DFT results

PBE run on W2IrPt (space group Pmm2) finished: atomic volume = 15.3 Å3/atom
SevenNet-0 (machine-learned potential) run on B31 NiSi, ε_[010] = +0.5%, uniaxial finished: atomic volume = 12.2 Å3/atom [experiment: unstrained NiSi (Pnma): volume 12.15 Å³/atom (diffraction)]
r2SCAN run on BaSrPt2O6 (space group P-6m2, hexagonal) finished: atomic volume = 14.8 Å3/atom
PBEsol run on Cd2ZnS3 (space group C2, monoclinic) finished: atomic volume = 22.7 Å3/atom
PET-OMAD-S (machine-learned potential) run on MgGeN2 (space group R3m, rhombohedral), (0001) biaxial strain, ε = -2% finished: atomic volume = 11.6 Å3/atom
RPBE run on PbZrO3 (space group Amm2, orthorhombic), (100) biaxial strain, ε = +1.5% finished: atomic volume = 15.7 Å3/atom [experiment: unstrained PbZrO3 (Amm2): volume 14.36 Å³/atom (diffraction)]
GFN1-xTB (tight binding) run on Mo3ReS8 (space group Pmm2, orthorhombic), (010) biaxial strain, ε = -1% (remark: doubtful: it relaxed to a cell whose proportions differ from the given one's by over 8%) finished: atomic volume = 17.4 Å3/atom
PBEsol run on NiCo2S4 (space group Fd-3m, cubic) finished: atomic volume = 13.9 Å3/atom
AM05 run on InGaAlSb3 (space group P3m1, trigonal), (0001) biaxial strain, ε = +1.5% finished: atomic volume = 31.6 Å3/atom
non-SCC DFTB (tight binding) run on SiO2 (space group Ima2, orthorhombic) finished: atomic volume = 16.8 Å3/atom [experiment: SiO2 (P3221): volume 12.54 Å³/atom (diffraction)]
PET-OMat-S (machine-learned potential) run on Pd2Ag7Cu3Sn4 (space group Pm), -2.4% uniaxial strain along [001] finished: atomic volume = 17.6 Å3/atom
rVV10 run on orthorhombic GeS finished: atomic volume = 22.2 Å3/atom [experiment: volume 20.48 Å³/atom (diffraction)]
LDA run on PdNi (space group Pmmn, orthorhombic), AFM, alternating (110) planes finished: atomic volume = 12.2 Å3/atom
MACE-MPA-0 (machine-learned potential) run on MnSe (space group I-4m2) (remark: doubtful) finished: atomic volume = 26.8 Å3/atom [experiment: MnSe (P63mc): volume 24.70 Å³/atom (diffraction)]
LDA run on CsCl-type FeSi finished: atomic volume = 10.0 Å3/atom
SevenNet-l3i5 (machine-learned potential) run on Sc2GaAlO6 (space group R3, rhombohedral), external pressure of 10 GPa finished: atomic volume = 10.0 Å3/atom
Stillinger-Weber (force field) run on Zn3STe2 (space group C222, orthorhombic), (001) biaxial strain, ε = -2.4% finished: atomic volume = 25.0 Å3/atom
EAM (force field) run on bcc Nb, (001) biaxial strain, ε = +1.5% finished: atomic volume = 18.4 Å3/atom [experiment: unstrained Nb (Im-3m): volume 18.07 Å³/atom (diffraction)]
rVV10 run on PdSe2 (space group P63/mmc, hexagonal) finished: atomic volume = 21.9 Å3/atom [experiment: PdSe2 (Pbca): volume 21.20 Å³/atom (diffraction)]
PET-OMat-S (machine-learned potential) run on Cd6STe5 (space group Cm, monoclinic) finished: atomic volume = 34.5 Å3/atom
MACE-MPA-0+D3(BJ) (machine-learned potential) run on YLuAl2O6 (space group I-42m, tetragonal) finished: atomic volume = 9.9 Å3/atom
PET-MAD-S 1.6+D3(BJ) (machine-learned potential) run on half-Heusler TiPtGe (space group F-43m) finished: atomic volume = 17.3 Å3/atom
rev-vdW-DF2 run on WMoSe4 (space group P-3m1, trigonal), external pressure of 1.5 GPa finished: atomic volume = 19.9 Å3/atom
LDA run on A15 Ta3Ge (space group Pm-3n) finished: atomic volume = 16.3 Å3/atom
PBE run on ZnNi2O4 (space group Imma, orthorhombic), ε_[100] = -0.75%, uniaxial finished: atomic volume = 10.2 Å3/atom
PBE run on AgCl (space group P63mc, hexagonal) finished: atomic volume = 28.5 Å3/atom [experiment: AgCl (Fm-3m): volume 21.33 Å³/atom (diffraction)]
PBE run on PbSi2Ge3 (space group I-4m2, tetragonal) finished: atomic volume = 25.2 Å3/atom
LDA run on shandite Ni3Sn2S2, external pressure of 20 GPa finished: atomic volume = 13.4 Å3/atom [experiment: Ni3Sn2S2 (R-3m) at ambient pressure: volume 16.25 Å³/atom (diffraction)]
PBEsol run on GeSiCSn (space group P3m1) finished: atomic volume = 18.4 Å3/atom
rev-vdW-DF2 run on NbMoSe3Te (space group P3m1) finished: atomic volume = 22.4 Å3/atom
r2SCAN run on pyrite IrTe2 (remark: doubtful) finished: atomic volume = 23.0 Å3/atom [experiment: IrTe2 (C2): volume 23.77 Å³/atom (100 K, diffraction)]
MACE-MPA-0+D3(BJ) (machine-learned potential) run on O3-LiCoO2 finished: atomic volume = 8.3 Å3/atom [experiment: volume 8.06 Å³/atom (diffraction)]